Computed values

According to r2SCAN+D3(BJ), AsNS2F6 (space group C2/m, no. 12) (remark: doubtful) has a lattice constant b of 6.327 Å. In experiments on it, a = 9.554, b = 6.597, c = 5.302 Å (single crystal, 293 K, single-crystal X-ray diffraction, on the paper's own axes).
At the r2SCAN level, Mg2Au2Al (space group C2/m) (remark: doubtful: the k-mesh, or the interpolation on it, may be too coarse) shows a lattice constant b of 5.586 Å and a lattice constant c of 4.233 Å.